Within GGA-PBE, cubic SrSnO3 is found to have a calculated width of the largest electronic gap close to E_F of 0.935 eV and a calculated gap between the highest occupied and lowest unoccupied levels of 0.935 eV. In experiments on SrSnO3 (Pnma), the band gap is 4.0 eV (approximate value). Within HSE, a neutral Ti-site vacancy (VTi) in Ruddlesden–Popper Sr3Ti2O7 in #139 (24-atom supercell) is found to have a calculated width of the largest electronic gap close to E_F of 1.257 eV, a calculated gap between the highest occupied and lowest unoccupied levels of 0.000 eV, a total spin moment per cell of 4 μ_B and a largest on-site spin moment of 0.752 μ_B. Experiment gives undoped Sr3Ti2O7 (layered perovskite, I4/mmm) a band gap of 3.2 eV. Within r2SCAN+rVV10, As-site Sn (SnAs) (site 4 of 5) in Al7P2As5 in #160 (1 out of 15) (remark: doubtful: the moment doesn't fit the electron count, so bands are partly filled on this k-mesh) is found to have a calculated width of the largest electronic gap close to E_F of 0.623 eV and a calculated gap between the highest occupied and lowest unoccupied levels of 0.000 eV. Within HSEsol, a freestanding sheet of CdCl2 (biaxially strained in-plane by +0.8%) is found to have a calculated width of the largest electronic gap close to E_F of 5.377 eV and a calculated gap between the highest occupied and lowest unoccupied levels of 5.377 eV. A neutral Mg-site vacancy (VMg) in MgTe in #181 (24-atom supercell) was studied in GGA-PBE, where its calculated width of the largest electronic gap close to E_F equals 1.606 eV and its calculated gap between the highest occupied and lowest unoccupied levels equals 0.000 eV. As measured, undoped MgTe (phase not stated) has a band gap of 3.49 eV. Mg4GeSiO8 in #46 was studied in GGA-PBE, where its calculated width of the largest electronic gap close to E_F equals 3.448 eV and its calculated gap between the highest occupied and lowest unoccupied levels equals 3.448 eV. Within HSE06@PBE, hexagonal HgO in #152 is found to have a calculated width of the largest electronic gap close to E_F of 2.172 eV and a calculated gap between the highest occupied and lowest unoccupied levels of 2.172 eV. Experiment gives HgO (Pnma) a band gap of 2.2 eV (at an unstated temperature). GeSi2 in #6 was studied in GGA-PBE, where its calculated width of the largest electronic gap close to E_F equals 0.552 eV and its calculated gap between the highest occupied and lowest unoccupied levels equals 0.552 eV. Within HSE, theophrastite (H2NiO2) (ε_biaxial = +0.75%, strain plane (0001)) is found to have a calculated width of the largest electronic gap close to E_F of 4.636 eV, a calculated gap between the highest occupied and lowest unoccupied levels of 4.636 eV and a largest on-site spin moment of 1.734 μ_B. Experimentally, unstrained H2NiO2 (P-3m1) has a band gap of 3.5 eV (powder, UV-Vis diffuse reflectance edge). Experimentally, unstrained H2NiO2 (beta, brucite type, P-3m1) has an ordered moment of 2 μB (powder, for Ni, neutron diffraction). Within HSE03, a sheet of Cu2WS4 is found to have a calculated width of the largest electronic gap close to E_F of 2.273 eV and a calculated gap between the highest occupied and lowest unoccupied levels of 2.273 eV. Within PBE0@PBE, Mo substituting for W in tetragonal WO3 in P4/ncc (1 in 8) (remark: doubtful: the cells may differ in a second way, such as a distortion that only some of them made, so their differences needn't come from the stated change) is found to have a calculated width of the largest electronic gap close to E_F of 3.607 eV and a calculated gap between the highest occupied and lowest unoccupied levels of 3.607 eV. In the lab, undoped WO3 (γ, monoclinic I) shows a band gap of 2.6 eV (298 K). In3AlGa2P3As3 in #157 was studied in PBE0, where its calculated width of the largest electronic gap close to E_F equals 1.651 eV and its calculated gap between the highest occupied and lowest unoccupied levels equals 1.651 eV. Within HSE06@PBE, CdZnW2O8 in #3 is found to have a calculated width of the largest electronic gap close to E_F of 4.679 eV and a calculated gap between the highest occupied and lowest unoccupied levels of 4.679 eV. A neutral Zn-site vacancy (VZn) in MgZnO2 in #156 (+2% biaxial strain in the (0001) plane, 36-atom supercell) was studied in HSE06+D3(BJ)-ATM, where its calculated width of the largest electronic gap close to E_F equals 2.916 eV, its calculated gap between the highest occupied and lowest unoccupied levels equals 0.000 eV, its total spin moment per cell equals 2 μ_B and its largest on-site spin moment equals 0.336 μ_B. In the lab, MgZnO2 (alloy, P63mc) shows a band gap of 4.5 eV (film). Within r2SCAN0, Zn-site Mg (MgZn) in Cd2ZnSeTe2 in #44 (1 out of 5) is found to have a calculated width of the largest electronic gap close to E_F of 2.701 eV and a calculated gap between the highest occupied and lowest unoccupied levels of 2.701 eV. GeSi3O8 in Immm was studied in r2SCAN+rVV10, where its calculated width of the largest electronic gap close to E_F equals 4.757 eV and its calculated gap between the highest occupied and lowest unoccupied levels equals 4.757 eV. Sb substituting for Si in Zn2SiO4 in I-42d (1 in 4) was studied in GGA-PBEsol, where its calculated width of the largest electronic gap close to E_F equals 1.569 eV and its calculated gap between the highest occupied and lowest unoccupied levels equals 0.000 eV. Measurements on undoped Zn2SiO4 (willemite, R-3) find a band gap of 5.4 eV. A neutral Si-site vacancy (VSi) (site 2 of 3) in Sn2GeSi3N8 in #6 (28-atom supercell) was studied in r²SCAN (remark: doubtful), where its calculated width of the largest electronic gap close to E_F equals 0.657 eV. Within HSE06@PBE, Zr-site Hf (HfZr) (6-fold site) in Ba2Zr7O16 in #148 (1 out of 7) is found to have a calculated width of the largest electronic gap close to E_F of 5.730 eV and a calculated gap between the highest occupied and lowest unoccupied levels of 5.730 eV. Ge substituting for Ga (site 3 of 4) in Ga4AlAs5 in R3m (1 in 12) was studied in r²SCAN, where its calculated width of the largest electronic gap close to E_F equals 0.659 eV and its calculated gap between the highest occupied and lowest unoccupied levels equals 0.000 eV. In experiments on Al0.2Ga0.8As (alloy, F-43m), the band gap is 1.7 eV (film, host layers of quantum well solar cell). Within DFT-LDA, CdZn5Te6 in #1 is found to have a calculated width of the largest electronic gap close to E_F of 0.915 eV and a calculated gap between the highest occupied and lowest unoccupied levels of 0.915 eV. Rb-site Ba (BaRb) in elpasolite Rb2NaFeF6 (1 out of 8) was studied in GGA-PBE, where its calculated width of the largest electronic gap close to E_F equals 1.690 eV and its calculated gap between the highest occupied and lowest unoccupied levels equals 0.000 eV. A neutral Cr-site vacancy (VCr) (6-fold site) in Cr2F5 in #15 (28-atom supercell) was studied in GGA-PBEsol (remark: doubtful), where its calculated width of the largest electronic gap close to E_F equals 0.412 eV. Se-site S (SSe) (next to 3 Sb) in GeSb2Se4 in #160 (1 out of 16) was studied in HSE06@PBE, where its calculated width of the largest electronic gap close to E_F equals 0.338 eV and its calculated gap between the highest occupied and lowest unoccupied levels equals 0.338 eV.